r²SCAN run on AlNbO3 in P-6m2 finished: net spin moment = 0.00 μ_B/atom
r²SCAN run on As2CsCu6Ni2Si6Tb3 in P-4m2 finished: mean atomic volume = 17.4 Å^3/atom
r²SCAN run on AgIn2TiZr4 in I4/mcm finished: shear elastic modulus = 46 GPa, modulus of elasticity = 121 GPa
r2SCAN+rVV10 run on Sr8Zn4Ta3SbO20F4 in P-1 finished: mean atomic volume = 12.7 Å^3/atom
r²SCAN run on GaLi3N2 in Ia-3 finished: mean atomic volume = 9.1 Å^3/atom; vs expt.: volume = 9.20 Å³/atom (diffraction)
r²SCAN run on Ga11In12P23Si2 in Pm finished: bulk modulus B = 76 GPa
r²SCAN run on Bi4Hf4LiRe16Ta14 in Cm finished: formation enthalpy = -0.43 eV atom⁻¹
r²SCAN run on RuSb2Th6 in P-62m, neutral point defect v_{Sb} finished: vacancy-induced change in total magnetic moment = 0.00 μ_B
r²SCAN run on Mg17Si12 in I-43m, (310) face (remark: perhaps lowered by a distortion) finished: surface energy σ = 0.46 J/m2
r²SCAN run on LaNi8PrRu2 in Pmmm, point defect H_{i} (remark: 4f moments left out) finished: H–host binding energy for a single guest atom = 0.08 eV, relaxation volume of one H interstitial = -0.4 Å³, M_tot(host cell + one H atom) − M_tot(host cell) = -1.26 μ_B
GGA-PBEsol run on Cs2Ge4O15Rb2Ta2 in C2 finished: net spin moment = 0.00 μ_B/atom
r2SCAN+rVV10 run on InGa3(BO3)4 in R-3 finished: net spin moment = 0.00 μ_B/atom
r²SCAN run on FeSi2Tb in P21/m finished: formation enthalpy = -0.64 eV atom⁻¹
GGA-PBEsol run on Bi3LaO6 in Ia-3 finished: shear elastic modulus = 29 GPa, modulus of elasticity = 80 GPa
the study of a defect (r2SCAN+rVV10, against HSE06's band edges, with one trapped carrier's self-interaction removed) run on Be2CuInTe4 in I-4, point defect Sb_{Te} finished: defect formation energy E_f (E_F at midgap, most favorable chemical potentials) = 0.79 eV
HSE06+D3 run on NbS3-I finished: formation enthalpy = -0.95 eV atom⁻¹
r2SCAN, initial state alone run on Ga2MgO4 in Imma, element: O finished: average O 1s binding energy in the initial-state approximation = 526.40 eV, largest initial-state O 1s core-level shift between any two sites = 1.15 eV
r²SCAN run on Ni23Y6 in R3m, (10-11) face finished: surface energy σ = 1.90 J/m2
r²SCAN run on AmTe in Fm-3m finished: maximum on-site magnetic moment = 6.65 μ_B, net magnetization = 1.20 T, Fermi-level spin polarization magnitude = 97 %, min(E_non-FM) − E_FM = 43 meV per magnetic atom
r²SCAN run on YScO2 in R-3m finished: formation enthalpy = -3.16 eV atom⁻¹
r²SCAN run on YZrNi2 in Amm2, (110) surface, no spin finished: WF = 3.03 eV
r2SCAN+U run on K3MoO5 in I4/mcm finished: crystal density = 3.00 g/cc, signed distance to the hull of all other phases (positive above) = 95 meV atom⁻¹
r²SCAN run on MnNi3Sn2 in P-3m1, (11-20) surface finished: WF = 4.50 eV
r²SCAN run on O7P2Tl4 in P-3m1 finished: mean atomic volume = 16.7 Å^3/atom